Computed values

compound & space group & system & method & remark & volume [Å³ per atom] & observed \\
\hline
trigonal ZrMo2CrN4 & P3m1 & - & MACE-MPA-0 (machine-learned potential) & - & 10.3 & - \\
8H-SiC & P6_3mc & - & DFT-HSE06 & - & 10.3 & volume 10.34 Å³/atom (8-layer polytype, diffraction) \\
tetragonal Pd2AgGe & P4/mmm & - & DFT-PBEsol & - & 15.1 & - \\
Zr4RuAu & P4/mmm & - & DFT-PBEsol & - & 19.5 & - \\
orthorhombic Y3Ni4Ge4 & Immm & - & DFT-HSE06 & - & 16.6 & - \\
rhombohedral Mg3Zn4Se7 & R3m & - & DFT-HSE06 & - & 24.5 & - \\
cubic Au2Pb & Fd-3m & - & DFT-PBEsol & - & 20.9 & volume 20.75 Å³/atom (diffraction) \\
CaO & Pm-3m & - & rigid-ion Morse (force field) & - & 12.0 & CaO (Fm-3m): volume 13.94 Å³/atom (298 K, diffraction) \\
cubic SrTiO3 & Pm-3m & +2.4% biaxial strain in the (111) plane & DFT-PBEsol & - & 12.2 & unstrained SrTiO3 (Pm-3m): volume 11.91 Å³/atom (diffraction) \\
ZrTiVN4 & Cmc21 & - & GFN1-xTB (tight binding) & doubtful: it relaxed to a cell whose proportions differ from the given one's by over 8% & 8.7 & - \\
K2ScInO4 & P-6m2 & +1% biaxial strain in the (0001) plane & DFT-r2SCAN & - & 14.4 & - \\
hexagonal Cu3Al & P6_3/mmc & -2.25% (10-10) biaxial strain & EAM (force field) & - & 11.4 & - \\
monoclinic La2FeRu2Ni & C2/m & - & MACE-MPA-0 (machine-learned potential) & - & 18.2 & - \\
orthorhombic Sc2S3 & Fddd & +2.4% (001) biaxial strain & DFT-r2SCAN & - & 22.1 & - \\
Ba2In7Sn & P-4m2 & -1.5% uniaxial strain along [110] & DFT-PBEsol & - & 29.4 & - \\
tetragonal LaGaH4F2 & I4/mmm & - & vdW-DF & - & 18.0 & - \\
rhombohedral Y6OsO12 & R-3 & - & DFT-r2SCAN & - & 13.5 & - \\
tetragonal CrMoO6 & P4/mmm & - & DFT (LDA) & - & 12.5 & - \\
tetragonal FePt4Pd & P4/mmm & parallel spin configuration & DFT-r2SCAN & doubtful & 14.8 & - \\
tetragonal ordered Ni3Si0.5Ge0.5 & P4/mmm & - & OFR2 & - & 10.6 & - \\
hexagonal CrPt3 & P6_3/mmc & - & MACE-MPA-0 (machine-learned potential) & - & 14.9 & CrPt3 (Pm-3m): volume 14.52 Å³/atom (diffraction) \\
CrMoPt6 & P-6m2 & - & DFT-HSE06 & doubtful & 15.0 & - \\
hexagonal YGe2 & P6/mmm & - & DFT-PBEsol & - & 21.0 & - \\
C3S8 & P-1 & at 1.5 GPa & HSE06+D3(BJ) & - & 18.3 & C3S8 (P-1) at ambient pressure: volume 20.98 Å³/atom (diffraction) \\